Calculations on Ba3Zr3O6(BO3)2 (P-62m) with HSE06 yield a theoretical bandgap of 5.37 eV.
With HSE06, we obtain for sodium tetrathioantimonate (Na3SbS4) (#121) a theoretical bandgap of 3.30 eV.
Calculations on CsCuAu2S2 (#63) with DD-r²SCANH with spin-orbit coupling yield a theoretical bandgap of 3.31 eV.
Calculations on Ba2LuSbO6 (Fm-3m) with HSE06 yield a theoretical bandgap of 5.41 eV.
Calculations on Cs2P2S6 (#71) with HSEsol yield a theoretical bandgap of 2.93 eV.
Calculations on ThZrCl8 (#5) with r²SCAN+rVV10 yield a theoretical bandgap of 3.18 eV.
With GW (G0W0 from r²SCAN), we obtain for K2AuP (Cmcm) a theoretical bandgap of 1.84 eV.
With r²SCAN+U+rVV10, we obtain for MnNbBr6 (#148) a theoretical bandgap of 0.41 eV.
Experimentally, CeIr2 (Fd-3m) has a band gap of 0 eV (a metal, no gap). With PBE, we obtain for CeIr2 (Fd-3m) a theoretical bandgap of 0.00 eV.
With r²SCANh, we obtain for Li2BeGeO4 (#7) a theoretical bandgap of 6.46 eV.
Calculations on Ca3LaSbTe3 (#132) with HSE06 yield a theoretical bandgap of 0.78 eV.
With HSE06, we obtain for Rb2PtBr6 (P63mc) a theoretical bandgap of 2.48 eV.